crystal; symmetry; case; method; remark; result; observed
Ga2Al5P5As2; Cm; -; HSE06 hybrid DFT; -; "computed largest Eg near the Fermi energy 2.081 eV; computed E_LUMO − E_HOMO 2.081 eV"; -
Ga6PSb5; Pmm2; -; HSE06 hybrid DFT; -; "computed largest Eg near the Fermi energy 0.610 eV; computed E_LUMO − E_HOMO 0.610 eV"; -
Tl2TeS3; Pnma; -; HSE06 hybrid DFT; -; "computed largest Eg near the Fermi energy 1.571 eV; computed E_LUMO − E_HOMO 1.571 eV"; smallest direct gap 1.61 eV (UV/Vis/NIR absorption)
monoclinic cadmium zinc selenide Cd₃ZnSe₄; Pm, #6; -; HSE06 hybrid DFT; -; "computed largest Eg near the Fermi energy 1.634 eV; computed E_LUMO − E_HOMO 1.634 eV"; -
orthorhombic SiO₂; Ibam, #72; Zn_Si defect (site 2 of 2), 1/12 substitution; CAM-B3LYP; doubtful; computed largest Eg near the Fermi energy 4.844 eV; undoped SiO2 (amorphous, fused silica): band gap 9.0 eV (298 K)
tetragonal Ra₂TeF₂; I4/mmm, #139; -; HSE06 hybrid DFT; -; "computed largest Eg near the Fermi energy 3.307 eV; computed E_LUMO − E_HOMO 3.307 eV"; -
tetragonal strontium calcium titanium nitride SrCaTi₂N₄; P4mm, #99; S_N defect (site 3 of 3), 1/16 substitution; TPSS; -; "computed largest Eg near the Fermi energy 1.081 eV; computed E_LUMO − E_HOMO 0.000 eV"; -
monoclinic indium gallium aluminum antimonide In₃Ga₄AlSb₈; Cm, #8; neutral Al_Ga defect (site 3 of 4), 48 atoms/cell; HSE06 hybrid DFT; -; "computed largest Eg near the Fermi energy 0.385 eV; computed E_LUMO − E_HOMO 0.385 eV"; -
polar orthorhombic ZrO₂; -; Ti_Zr defect, 1/16 substitution; GGA-PBEsol; -; "computed largest Eg near the Fermi energy 3.002 eV; computed E_LUMO − E_HOMO 3.002 eV"; undoped ZrO2 (phase not stated): band gap 5.68 eV
2H-YCuO2; P63/mmc; -; r²SCAN0; -; "computed largest Eg near the Fermi energy 4.904 eV; computed E_LUMO − E_HOMO 4.904 eV"; YCuO2 (phase not stated): optical gap 3.5 eV
La2Y2Lu2O9; P-3m1; -; DD-RSH-CAM; -; "computed largest Eg near the Fermi energy 6.664 eV; computed E_LUMO − E_HOMO 6.664 eV"; -
monoclinic cesium lithium magnesium sulfide CsLiMgS₂; C2/m, #12; -; evGW0@r²SCAN; -; "computed largest Eg near the Fermi energy 4.999 eV; computed E_LUMO − E_HOMO 4.999 eV"; -